Calculated properties

r²SCAN run on WS2 (space group No. 194), under uniaxial strain of +1% in the [11-20] direction finished: mean electronic relative permittivity = 11.24, long-wavelength refractive index (mean over directions) = 3.352 [measured: unstrained WS2 (3R, R3m): electronic permittivity 6.8 (along c, 77 K, derived from reflectance at 0.83 um, liquid-nitrogen temperature); unstrained WS2 (P63/mmc): refractive index 3.75 (at 1550 nm, in the basal plane, spectroscopic ellipsometry)]